When UZr2C3 (P-3m1) is calculated with r²SCAN, the largest atomic moment is 0.93 μB, the magnetisation is 0.00 T, the size of the spin polarisation at Fermi level is 0.00 % and the lead of parallel spins over the best other order is -15 meV per magnetic atom.

We ran r²SCAN on gadolinium tantalate (P21/c) and found that its largest atomic moment is 6.85 μB, its magnetisation is 0.00 T and its lead of parallel spins over the best other order is -1 meV per magnetic atom. As measured, GdTaO4 (C2/c) has a saturation moment per atom of 1.147 μB (powder, saturating magnetisation at 2 K and 9 T).

When CuNi16IrO18 (P312) is calculated with r²SCAN+U, the largest atomic moment is 1.67 μB, the magnetisation is 0.14 T and the lead of parallel spins over the best other order is -91 meV per magnetic atom.

When Ni26Rh2Pd6Pt43Zn (P3) is calculated with r²SCAN (remark: the magnetic order is undecided), the largest atomic moment is 1.18 μB, the magnetisation is 0.01 T, the size of the spin polarisation at Fermi level is 1 % and the lead of parallel spins over the best other order is -40 meV per magnetic atom.

When Ni3PdSe2 (Pmma) is calculated with r²SCAN (remark: the magnetic order is undecided), the largest atomic moment is 0.56 μB, the magnetisation is 0.00 T, the size of the spin polarisation at Fermi level is 0.00 % and the lead of parallel spins over the best other order is -4 meV per magnetic atom.

When Ba15EuNi16O32 (Pmm2) is calculated with r²SCAN+U (remark: the magnetic order is undecided), the largest atomic moment is 6.69 μB, the magnetisation is 0.08 T and the lead of parallel spins over the best other order is 0.0 meV per magnetic atom.

When Cr3Si5B (C2) is calculated with r²SCAN (remark: the magnetic order is undecided), the largest atomic moment is 0.49 μB, the magnetisation is 0.12 T, the size of the spin polarisation at Fermi level is 82 % and the lead of parallel spins over the best other order is 0.0 meV per magnetic atom.

When KMnS2 (P-1) is calculated with r²SCANh, the largest atomic moment is 3.68 μB, the magnetisation is 0.00 T and the lead of parallel spins over the best other order is -67 meV per magnetic atom.

When Mn3Al3Ge (P4/nmm) is calculated with r²SCAN (remark: the magnetic order is undecided), the largest atomic moment is 3.13 μB, the magnetisation is 0.00 T, the size of the spin polarisation at Fermi level is 0.00 % and the lead of parallel spins over the best other order is -26 meV per magnetic atom.

We ran r²SCAN on Ag2BiCu4O8 (P2/c) and found that its largest atomic moment is 0.57 μB, its magnetisation is 0.00 T, its size of the spin polarisation at Fermi level is 0.00 % and its lead of parallel spins over the best other order is -7 meV per magnetic atom.

We ran r²SCAN on La3IrO7 (Cmcm) and found that its largest atomic moment is 0.82 μB, its magnetisation is 0.00 T and its lead of parallel spins over the best other order is -20 meV per magnetic atom.

We ran r²SCAN+U on Ba2SrFe2O6 (I4/mmm) and found that its largest atomic moment is 3.75 μB, its magnetisation is 0.00 T and its lead of parallel spins over the best other order is -179 meV per magnetic atom.